Computed values

Calculations on orthorhombic FO₅PbSeV in Pbca with r²SCAN+rVV10 yield a lattice parameter a of 8.086 angstrom, a b of 12.870 angstrom and a cell length c of 9.758 angstrom. When it is measured, a = 8.147, b = 13.026, c = 9.812 Å (293 K, diffraction, on the paper's own axes).
Calculations on thio-LISICON Li₄GeS₄ with optB88-vdW yield a volume of 18.6 Å3/atom. Experiment gives it a volume of 18.59 Å³/atom (diffraction).